compound & symmetry & system & method & remark & result & experiment \\
\hline
(11$\bar{2}$0) Hg$_3$ZnSe$_2$Te$_2$ surface & R3m, No. 160 & 4.4 Å thick film & DFT-r2SCAN & - & average nearest-neighbour interatomic distance 2.575 angstrom; slab thickness between the outermost nuclei 3.055 angstrom; shortest interatomic distance 2.377 angstrom & - \\
In8Bi4Se3S & C222 & - & DFT-HSE06 & - & mean atomic volume 27.4 Å³ per atom & - \\
Y4PSe2S & P2/m & As substituting for P, 1 in 4 & rVV10 & doubtful: it includes the strain energy of another functional's geometry & ΔE$_{sub}$ 0.53 eV & - \\
VP & I4$_1$md, No. 109 & - & r2SCAN+rVV10 & - & mean atomic volume 13.1 Å³ per atom & VP (P63/mmc): volume = 13.62 Å³/atom (diffraction) \\
NbSeBr$_3$ & P2/c, No. 13 & neutral Nb vacancy defect, 40-atom supercell & r2SCAN+D3(BJ) & - & total spin magnetic moment of the cell 1 μB; maximum spin magnetic moment on a single atom 0.359 μB & - \\
Pd3Zn2O8 & C2/m & - & DFT-PBEsol & - & mean atomic volume 11.2 Å³ per atom & - \\
BaAgI3 & C2/m & (001) surface, 5.1 Å film & DFT-HSE06 & - & ionization energy 6.59 eV & - \\
YCuF$_6$ & R$\bar{3}$, No. 148 & Cd on the Cu site, 1 in every 4 substituted & DFT-r2SCAN & - & ΔE$_{sub}$ 0.49 eV & - \\